Simulation summary

When GeSn2N4 in P21/m (+5.4% shear strain between [100] and [010]) is calculated with DFT-LDA, the electron effective mass m* is 0.14 m0.
We ran DFT (PBE) on La5YO9 in P3m1 (remark: doubtful) and found that its electron effective mass m* is 1.94 m0.
When Mg2SSe in P4/mmm (-0.75% uniaxial strain along [110]) is calculated with DFT-LDA, the mh* (harmonic average over directions) is 0.400 m0.
We ran HSE06@PBE on InBAlN3 in P21 (uniaxial strain ∥ [010]: -3.6%) and found that its calculated lowest direct bandgap is 3.743 eV.
We ran GW (G0W0 from PBE) on BN in P-6m2 (+1% biaxial strain in the (0001) plane) and found that its calculated lowest direct bandgap is 5.790 eV. As measured, BN (hexagonal (h-BN), P63/mmc) has a smallest direct gap of 6.45 eV (film, doped, 300 K, photocurrent excitation spectroscopy).
We ran DFT (PBEsol) on Sc2BAl3N6 in Cm and found that its εs is 13.
We ran GLLB-SC on Li3PS4 in I-42m (+0.75% biaxial strain in the (110) plane) (remark: doubtful) and found that its mh* (harmonic average over directions) is 1.668 m0.
When TmCo3Ge in P4/nmm is calculated with DFT (PBE), the cell length a is 5.481 Å and the lattice parameter c is 4.994 Å.
When CdPbSeTe in P3m1 is calculated with DFT (PBEsol), the E_form is -0.3 eV/atom.
When MgFeO3 in R-3 (biaxially strained by +3% in the (0001) plane) is calculated with DFT (PBE), the cell length a is 5.103 Å, the lattice parameter c is 13.40 Å, the density is 4.225 g cm⁻³, the average nearest-neighbor distance ⟨dNN⟩ is 1.943 Å, the min. O–1NN distance is 1.914 Å and the longest O–X distance (X = first-shell neighbor) is 2.217 Å.
We ran GW (G0W0 from PBE) on diamond (C) and found that its calculated bandgap energy is 5.5 eV. In the lab, it shows a band gap of 5.4 eV (diamond, 300 K).
When Zn2GaAl3O8 in Cm is calculated with revPBE, the electron effective mass m* is 0.30 m0.
When Sr2TiZrO6 in I4/m is calculated with DFT (PBEsol) (remark: doubtful), the mh* (harmonic average over directions) is 2.038 m0.
When LiGaS2 in R-3m is calculated with DFT (PBE), the lowest zone-center optical phonon frequency (negative if imaginary) is 131.8 1/cm.
We ran MACE-MPA-0 (machine-learned potential) on Ta2Si in I4/mcm (biaxially strained by +1% in the (100) plane) (remark: without LO-TO splitting) and found that its ω_max(Γ) is 369 1/cm.
We ran DFT (PBE) on TiVO4 in Cmmm (uniaxial strain ∥ [001]: +1.5%) and found that its mean density of states in a window of roughly ±0.2 eV centred on EF is 0.557 states/eV per atom, its spin polarization near the Fermi level is 99.93 %, its largest single-site spin moment (m_max) is 0.957 μ_B, its strain energy is 2.673 meV/atom and its uniaxial stress σ (positive in tension) is 5.114 GPa.